First-principles data

TM predicts that SrNbB4 (space group P6/mmm, no. 191) has a density of states N(E) averaged over approximately EF ± 0.2 eV of 0.302 states/eV per atom.
PET-OMAD-S (machine-learned potential) predicts that YGaN2 (space group P3m1, no. 156) (remark: without LO-TO splitting) has a highest Γ-point phonon frequency of 670 1/cm.
DFT (PBEsol) gives Ba3Ge4 (space group Immm) (at 6 GPa) a density of states N(E) averaged over approximately EF ± 0.2 eV of 0.507 states/eV per atom.
DFT (r2SCAN) predicts that Ca4Ag3Ge (space group R-3m, no. 166) (under 4.5 GPa) has a relative change in volume ΔV/V0 of -8.229 %.
hybrid DFT (HSE06) predicts that BaYbCu2Se2F2 (space group P4mm, no. 99) (cell parameters taken from BaEuCu2Se2F2) (remark: doubtful: the pseudopotential, basis or grid may have caused an error; 4f levels left out) has a computed smallest direct gap of 2.344 eV.
hybrid DFT (HSE06) gives In5Ga2PSb6 (space group R3m, no. 160) a computed bandgap of 0.00 eV.
DFT (PBEsol) gives CoNi4Al5 (space group P3m1, no. 156) (under 8 GPa) a density of states N(E) averaged over approximately EF ± 0.2 eV of 0.670 states/eV per atom, a spin polarisation near the Fermi level of -21.06 % and a max. atomic spin moment ms of 1.014 μ_B.
GW (G0W0 from PBE) predicts that InBr (indium monobromide) (space group Cmcm, no. 63) has a computed bandgap of 1.31 eV. When it is measured, the band gap is 2.13 eV (single crystal, 2 K, wavelength-modulated absorption).